Calculated properties

r2SCAN gives TaNbCrMn (F-43m) an atomic volume of 14.5 Å3/atom.
r2SCAN predicts that NbFe4Au (F-43m) has an atomic volume of 13.5 Å3/atom.
r2SCAN+U predicts that RaGdCuO₂(BO₃) (P4bm) has an atomic volume of 12.8 Å3/atom.
r2SCAN predicts that RhCu6 (R-3m) has an atomic volume of 11.9 Å3/atom.
r2SCAN gives GdPdAl (Pnma) an atomic volume of 20.2 Å3/atom.
r2SCAN+rVV10 predicts that potassium lead mercury bromide (K₂PbHgBr₆) (R3) has an atomic volume of 34.7 Å3/atom.
r2SCAN predicts that hafnium nickel ruthenium boride (HfNiRu₂B) (P4/mmm) has an atomic volume of 13.0 Å3/atom.
r2SCAN predicts that CaHf(AsO4)2 (I-4m2) has an atomic volume of 12.2 Å3/atom.
r2SCAN predicts that Ca2SiO4 (C2/c) has an atomic volume of 13.5 Å3/atom. Experiment gives Ca2SiO4 (P21/c) a volume of 12.32 Å³/atom (diffraction).
r2SCAN predicts that the La-Zn-Ga compound LaZn₄Ga₂ (Cmmm) has an atomic volume of 18.0 Å3/atom.
r2SCAN predicts that the Sr-Au-Sn compound Sr₃Au₂Sn₄ (C2/m) has an atomic volume of 28.8 Å3/atom.
r2SCAN predicts that the Zr-Ti-Fe compound ZrTiFe₄ (F4̄3m) has an atomic volume of 14.1 Å3/atom.